First-principles data

We ran DFT-PBEsol on Na2LiH3I2ClBr3 (P1) (remark: doubtful) and found that its harmonic mean of the directional hole effective masses is 0.672 m₀.
We ran DFT-PBEsol on Ba<sub>4</sub>HfGe<sub>3</sub>O<sub>12</sub> (P4/mmm) (remark: doubtful) and found that its harmonic mean of the directional hole effective masses is 1.141 m₀.
When BiCrO3 (monoclinic distorted perovskite, C2/c) is measured, the ordered moment is 2.55 μB (powder, for Cr, neutron diffraction). When bismuth chromite (BiCrO<sub>3</sub>) (R-3c) is calculated with DFT-r2SCAN (remark: not the ground state), the harmonic mean of the directional hole effective masses is 1.871 m₀ and the maximum local spin moment is 2.395 μ_B.
We ran r²SCAN+D3(BJ) on bismuth indium scandium telluride (BiIn<sub>2</sub>ScTe<sub>6</sub>) (Cm) (remark: doubtful) and found that its harmonic mean of the directional hole effective masses is 0.422 m₀.